First-principles data

N1 Zr2 (I4₁/amd) / r2SCAN / mean density of states in a window of roughly ±0.2 eV centred on E_F: 0.401 states/eV per atom
Al5 As4 In2 P3 (R3m) / LDA / electron band mass: 0.34 m_e
Ca2 Cd2 Te5 Zn1 (R3m) / HISS+SOC / computed band gap E_g: 1.76 eV
Ir1 Pt1 W2 (Amm2) / LDA / computed band gap E_g: 0.00 eV
Fe2 Rh1 V1 (I4/mmm) / MACE-MPA-0 (machine-learned potential) / average volume per atom: 12.7 A^3/atom
Mo1 Pt1 Ti2 (Fm3̄m) / r2SCAN / bulk modulus B_0: 208 GPa
C1 F1 O3 Rb2 Tl1 (P2₁/m) / SevenNet-0 (machine-learned potential) / formation energy from the elements: -1.78 eV/atom
rock-salt zinc oxide, +0.75% (110) biaxial strain / r2SCAN / crystal density: 6.845 g/cm^3 / mean nearest-neighbour (NN) spacing: 2.140 Å / shortest O nearest-neighbour distance: 2.140 Å / maximum first-shell bond length around oxygen: 2.155 Å / strain along the (110) plane normal: -0.664 % [lab value: unstrained ZnO (rock salt, Fm-3m): density = 6.91 g/cm³]
Ge1 Ni5 Si1 (P4/mmm) / PBEsol / average volume per atom: 11.4 A^3/atom
N1 Nb1 O2 Sr1 (P4mm), shear strain of +3% between the [100] and [001] directions / PBEsol / energy relative to the unstrained structure: 2.661 meV per atom / shearing stress: 2.096 GPa
rock-salt NaBr (Fm-3m), +2% uniaxial strain along [110] / HSE06@PBE / computed band gap E_g: 5.21 eV [lab value: unstrained NaBr (rock-salt, Fm-3m): band gap = 7.5 eV (approximate)]
Br3 Cl1 H3 I2 La3 (Cm) / HSE06+D3(BJ) / average volume per atom: 25.5 A^3/atom
Hf3 Rh2 Ti1 (P4mm) / HSE06 / computed band gap E_g: 0.00 eV
Al3 Bi4 In1 (Cm) / r2SCAN (remark: without LO-TO splitting) / highest Γ-point phonon frequency: 291 cm⁻¹
Ni1 Sc1 Si1 (P6̄2m) / r2SCAN / formation energy from the elements: -0.81 eV/atom
La2 O5 Se1 (Aem2), at 8 GPa / PBEsol / computed minimum direct band gap: 2.946 eV
Cu1 Mn3 (Pm3̄m), in the unit cell of Mn₃Pt / rMS-RPBEl / net magnetization: 1.97 μB/atom
HgNi (Pm-3m) / HISS / average volume per atom: 14.9 A^3/atom [lab value: HgNi (P4/mmm): volume = 13.99 Å³/atom (diffraction)]
Ag1 Pd1 Y2 (P4/mmm) / r2SCAN / mean density of states in a window of roughly ±0.2 eV centred on E_F: 0.723 states/eV per atom
Mn4Rh4BiSb3 (P-43m) / HSE03 / mean density of states in a window of roughly ±0.4 eV centred on E_F: 0.538 states/eV per atom / spin polarisation of the electronic states near the Fermi level: -3.24 % / max. atomic spin moment m_s: 4.365 μ_B / ΔE_mix vs. F4̄3m MnRhSb and F4̄3m MnRhBi: 1.654 meV per atom
TiNbGe2Si2 (C2) / LDA (remark: doubtful: it includes the strain energy of another functional's geometry) / formation energy from the elements: -0.54 eV/atom
Mo1 Pt1 W2 (P4/mmm) / HSE06 / formation energy from the elements: 0.02 eV/atom
Al4 Cu3 Pt1 (P4/mmm) / MACE-MPA-0 (machine-learned potential) / formation energy from the elements: -0.37 eV/atom
As2 Bi6 La3 Sb1 (C2/m), -1% (010) biaxial strain / PET-OMat-S (machine-learned potential) (remark: doubtful: it relaxed to a cell whose proportions differ from the given one's by over 8%) / energy relative to the unstrained structure: 2.102 meV per atom / mean in-plane stress σ_∥ (positive = tensile): -1.166 GPa
C1 Ge1 Si3 Sn5 (Cm), -4.5% (001) biaxial strain / LDA / average volume per atom: 22.3 A^3/atom
C2 Ga2 V3 W1 (P3m1) / AM05+SOC / computed band gap E_g: 0.00 eV
RbNa2SbO4 (I-42m), +1% biaxial strain in the (001) plane / r2SCAN / ε_s: 6.3
Ge3 Mo2 Si1 (Amm2) / PBEsol / electrical resistivity at 300 K: 26.3 μΩ-cm
Ge1 Hf3 Si1 Zr1 (C2) / HSE06 / formation energy from the elements: -0.79 eV/atom
Ca4 F3 H5 (P4̄3m) / MS2 / ΔE_mix vs. Fm3̄m CaF₂ and Fm3̄m CaH₂: 1.374 meV per atom
Al1 Ga2 P3 (P6₃mc) / AM05 / computed band gap E_g: 1.39 eV
Al1 H1 Rb1 Sb1 (R3m) / r2SCAN / computed minimum direct band gap: 2.237 eV